Within PBEsol+SOC, MgAg2Mn2O6 (magnesium silver manganese oxide) (space group No. 148) is found to have a largest atomic spin magnetic moment of 2.758 μ_B and a maximum magnitude of the site-projected orbital moment of 0.020 μ_B.

Nb6MnMg intermetallic (space group No. 200) (-1.6% strain applied along the [111] axis) was studied in r2SCAN meta-GGA, where its V/N equals 17.1 Å³/atom.

Within DFT (PBEsol), Pd4Cu3Sn intermetallic (space group No. 139) is found to have a density of states N(E) averaged over approximately EF ± 0.2 eV of 0.309 states/eV per atom.

Within DFT-LDA, V4TiC5 (vanadium titanium carbide) (space group No. 166) (+2% (0001) biaxial strain) is found to have a theoretical bandgap of 0.00 eV.

Within rev-vdW-DF2, HfPtSe2Te2 (space group No. 12) is found to have a mean distance between the platinum site and the 6 closest atoms of 2.686 Å.

Within HSE06 hybrid DFT, HfRhPb intermetallic (space group No. 62) (under uniaxial strain of +1.5% in the [100] direction, other dimensions fixed) is found to have a theoretical bandgap of 0.00 eV.

Within r2SCAN meta-GGA, Hf2RhZn3 intermetallic (space group No. 99) is found to have a ρ of 11.07 g cm⁻³, an average nearest-neighbour interatomic distance of 2.683 Å, a lattice constant a of 3.093 Å, a lattice parameter c of 10.28 Å and a mean distance between the zinc site and the 10 closest atoms of 2.835 Å.

SrVCoP2 (strontium vanadium cobalt phosphide) (space group No. 119) was studied in DFT (PBEsol), where its lattice constant a equals 3.799 Å, its lattice parameter c equals 11.79 Å, its ρ equals 5.065 g cm⁻³ and its average nearest-neighbour interatomic distance equals 2.458 Å.

Within HSE12s, InNiSb (indium nickel antimonide) (space group No. 216) is found to have a V/N of 19.7 Å³/atom.

Ir5Ag (space group P4/mmm) was studied in r2SCAN meta-GGA, where its elastic stiffness coefficient c33 equals 384.1 GPa, its elastic stiffness coefficient c44 equals 135.5 GPa, its VRH Poisson's ratio equals 0.281, its polycrystalline longitudinal sound velocity equals 4.888 km s⁻¹, its polycrystalline transverse sound velocity equals 2.697 km s⁻¹ and its Debye temperature from elastic wave velocities equals 364.6 K.

Within MACE-MPA-0 (machine-learned potential), W2N (tungsten nitride) (space group No. 162) (in the Cr2N lattice) is found to have an elastic stiffness coefficient c44 of 268.0 GPa, a VRH Poisson's ratio of 0.393, a polycrystalline longitudinal sound velocity of 7.175 km s⁻¹, a polycrystalline transverse sound velocity of 3.012 km s⁻¹ and a Debye temperature from elastic wave velocities of 481.5 K.

Within MACE-MPA-0 (machine-learned potential), MnRhCoAl intermetallic (space group No. 111) is found to have a polycrystalline shear modulus in the Voigt-Reuss-Hill approximation of 88.49 GPa, a Hill Young's modulus EH of 229.0 GPa, a maximum phonon frequency at Γ (simulation cell) of 351.2 cm-1, an energy relative to the F-43m ordering of 22.56 meV per atom, a VRH Poisson's ratio of 0.294 and a polycrystalline longitudinal sound velocity of 6.229 km s⁻¹.

In experiments on SnSe (Fm-3m), the volume is 27.27 Å³/atom (diffraction). rock-salt SnSe (space group Fm-3m) was studied in revM06, where its V/N equals 27.3 Å³/atom.

Mg4HgS4Te (space group No. 8) was studied in MACE-MPA-0 (machine-learned potential) (remark: without LO-TO splitting), where its highest-frequency Γ mode without LO–TO splitting equals 333 cm-1.

Ir3AgCu2 intermetallic (space group No. 156) (+1% (10-10) biaxial strain) was studied in r2SCAN-L, where its density of states N(E) averaged over approximately EF ± 0.2 eV equals 0.843 states/eV per atom.

Pt7Co4 (space group P-1) was studied in EAM (force field), where its lowest Γ-point phonon frequency excluding acoustic modes (imaginary reported as negative) equals 67.56 cm-1.

TiSiGe (space group No. 43) (+3% strain applied along the [100] axis) was studied in r2SCAN meta-GGA, where its V/N equals 15.2 Å³/atom.

Within HISS, PtIr3Al4 (space group Im-3m) (remark: doubtful: the cell is unstable against strain in DFT) is found to have an elastic stiffness coefficient c11 of 237.6 GPa, an elastic stiffness coefficient c12 of 260.5 GPa and an elastic stiffness coefficient c44 of 138.9 GPa.

Pd10SeS7 (space group No. 1) (-2% strain applied along the [010] axis) was studied in PET-OMat-S (machine-learned potential), where its strain energy per atom equals 1.697 meV per atom and its stress along the uniaxial loading direction (positive for tension) equals -1.548 GPa.

Within HSE06 hybrid DFT, Zr4MoGa intermetallic (space group No. 124) is found to have a lowest Γ-point phonon frequency excluding acoustic modes (imaginary reported as negative) of -74.98 cm-1.

Within r2SCAN meta-GGA, HfGeO4 (space group No. 119) is found to have a theoretical bandgap of 3.63 eV.

Within DFT (PBEsol), Cs2HgF6 (cesium mercury fluoride) (space group No. 225) is found to have a ΔEf of -1.81 eV per atom.

Cd2Mn2SSe3 (space group No. 1) (under uniaxial strain of +2.4% in the [001] direction, other dimensions fixed) was studied in TPSS, where its theoretical bandgap equals 1.32 eV.

Pt3Se (space group Cmcm) was studied in rMGGAC, where its density of states N(E) averaged over approximately EF ± 0.2 eV equals 0.599 states/eV per atom.